With MACE-MPA-0 (machine-learned potential), we obtain for the Ru-Ir-Ni compound Ru3Ir2Ni2 (space group R-3m) a lowest optical phonon at the zone centre (negative if imaginary) of 50.29 cm⁻¹.
Calculations on LuVO3 (space group Pnma) (at 15 GPa) with PBEsol yield a volume of 10.0 Å³ per atom.
With rMS-RPBEl, we obtain for the iron aluminum silicide Fe8Al2Si (space group C2/m) (ferromagnetic) a calculated band gap of 0.00 eV.
With PBEsol+DMFT, we obtain for CrMoPAs3 (space group Cm) a largest lasting moment of a d shell in the paramagnet of 0.417 μB, a largest instantaneous moment of a d shell of 1.995 μB and a mass enhancement of the quasiparticles of 1.292.
With PBEsol, we obtain for A15 Zr3Au (space group Pm-3n) (-1% (110) biaxial strain) a density of states within about 0.2 eV of the Fermi level of 1.065 states/eV per atom, an energy relative to the unstrained cell of 2.564 meV/atom and a mean in-plane stress, positive in tension of -2.116 GPa.
With WC, we obtain for the strontium silver antimonide Sr2AgSb (space group Fm-3m) (remark: without LO-TO splitting) a highest zone-center phonon of 119 cm⁻¹.
Calculations on RaSiCl6 (space group R-3) with r2SCAN yield a formation energy of -1.81 eV per atom.
With r2SCAN, we obtain for the Ti-Rh compound TiRh5 (space group Cmmm) a formation energy of -0.44 eV per atom.
With SevenNet-l3i5 (machine-learned potential), we obtain for beta-TiPt a volume of 16.1 Å³ per atom. Experiment gives it a volume of 16.26 Å³/atom (diffraction).
With r2SCAN, we obtain for the Zr-Bi compound ZrBi (space group P213) a bulk modulus of 97 GPa.
Calculations on La2AlInO6 (space group R-3) with HSE06 yield a formation energy of -3.03 eV per atom.
With r2SCAN, we obtain for Cu5AuAg2In6Sn2 (space group Fmm2) a volume of 19.1 Å³ per atom.
Calculations on HgZn5S5Se (space group P3m1) with r2SCAN yield a formation energy of -0.80 eV per atom.
Calculations on Heusler TiRu2Ga (space group Fm-3m) with AM05+SOC yield a density of states within about 0.2 eV of the Fermi level of 0.890 states/eV per atom.
With PBEsol, we obtain for Li2NiBr5 (space group Cm) (-1.6% biaxial strain in the (010) plane) a longest distance from Li to its first shell of neighbours of 2.727 Å and a strain normal to the (010) plane of 2.256 %.
With PBEsol, we obtain for In3AlP3As (space group P3m1) (-2.25% biaxial strain in the (0001) plane) a hole mass (harmonic mean over directions) of 0.155 m_e, an energy relative to the unstrained cell of 11.57 meV/atom and a mean in-plane stress, positive in tension of -3.403 GPa.